Computed values

r²SCANh gives α-tin selenide (space group Pnma, orthorhombic) (ε_[001] = -0.75%, uniaxial) a calculated smallest direct gap of 1.537 eV. In experiments on unstrained SnSe (orthorhombic (GeS-type, Pnma)), the smallest direct gap is 1.07 eV (single crystal, 20 K, photoreflectance).
AM05 gives barium aluminum bromide (BaAlBr$_{6}$) (space group Fm$\bar{3}$m, cubic) an energy of formation of -1.40 eV per atom.
HSE06+D3(BJ) predicts that C4H4GaI3N2 (space group P-1) (-0.8% biaxial strain in the (001) plane) has a calculated band gap of 3.30 eV.
PBEsol+DMFT predicts that indium rhodium cobalt carbide (InRhCo$_{2}$C) (space group P4/mmm, tetragonal) has a largest lasting moment of a d shell in the paramagnet of 0.349 μB, a largest instantaneous moment of a d shell of 1.465 μB and a mass enhancement of the quasiparticles of 1.724.
PET-MAD-S 1.6+D3(BJ) (machine-learned potential) gives C$_{6}$H$_{5}$N$_{3}$OS (space group P2$_{1}$, monoclinic) (under 6 GPa) a lowest optical phonon at the zone centre (negative if imaginary) of 57.60 cm⁻¹.
rVV10 predicts that C$_{2}$I$_{4}$O$_{2}$Pt$_{2}$ (space group C2/c, monoclinic) has a volume of 28.3 Å³ per atom.
vdW-DF gives gold gallium tin selenide (AuGaSnSe$_{4}$) (space group I$\bar{4}$, tetragonal) a mean electron mass of 0.11 electron masses.
LDA predicts that NiBiNO (space group P4/nmm, tetragonal) (remark: doubtful: it includes the strain energy of another functional's geometry) has an energy of formation of -0.40 eV per atom.
LDA predicts that Ta$_{3}$Si$_{5}$Ge (space group C2, monoclinic) has a density of states within about 0.2 eV of the Fermi level of 0.369 states/eV per atom.
PET-OMat-S (machine-learned potential) predicts that intermetallic Cu$_{4}$Ru$_{2}$NiAl$_{9}$ (space group P4mm, tetragonal) has a lowest optical phonon at the zone centre (negative if imaginary) of 17.37 cm⁻¹.
MS-PBEl predicts that vacancy-ordered double perovskite rubidium hexachloroplatinate (space group Fm$\bar{3}$m, cubic) has a hole mass (harmonic mean over directions) of 2.838 m_e.
MACE-MPA-0 (machine-learned potential) gives Pt3Au7 (space group Amm2) a volume of 17.2 Å³ per atom.